MACE-MPA-0 (machine-learned potential) predicts that NbNa3O8 (I-42m) (remark: without LO-TO splitting) has a maximum zone-center phonon frequency (no LO-TO splitting) of 854 cm-1.
GGA-PBEsol predicts that Sc4YN5 (I4/mmm) (remark: without LO-TO splitting) has a maximum zone-center phonon frequency (no LO-TO splitting) of 633 cm-1.
In experiments on CrSi2 (P6422), the highest zone-centre phonon is 456 cm⁻¹ (the highest Raman-active mode, at 295 K, by Raman spectroscopy, on a single crystal). PET-OMat-S+D3(BJ) (machine-learned potential) predicts that hexagonal CrSi2 (remark: without LO-TO splitting) has a maximum zone-center phonon frequency (no LO-TO splitting) of 489 cm-1.
Experiment gives BN (hexagonal, P63/mmc) a highest zone-centre phonon of 1370 cm⁻¹ (Lorentz oscillator parameters from literature infrared data). GGA-PBE gives w-BN (P6_3mc) (remark: without LO-TO splitting) a maximum zone-center phonon frequency (no LO-TO splitting) of 1112 cm-1.
In the lab, unstrained GaSe (hexagonal layered (beta), P63/mmc) shows a highest zone-centre phonon of 306.4 cm⁻¹ (single crystal, Raman scattering). PBE+D3(BJ) gives beta-GaSe (P63/mmc) (+2.4% biaxial strain in the (0001) plane) (remark: without LO-TO splitting) a maximum zone-center phonon frequency (no LO-TO splitting) of 294 cm-1.
GGA-PBE predicts that TaOTe (Cmmm) (remark: without LO-TO splitting) has a maximum zone-center phonon frequency (no LO-TO splitting) of 563 cm-1.
GGA-PBE predicts that Al2GaBN4 (Pm) (remark: without LO-TO splitting) has a maximum zone-center phonon frequency (no LO-TO splitting) of 892 cm-1.
r2SCAN meta-GGA gives B2 GaRu (Pm-3m) (remark: without LO-TO splitting) a maximum zone-center phonon frequency (no LO-TO splitting) of 219 cm-1.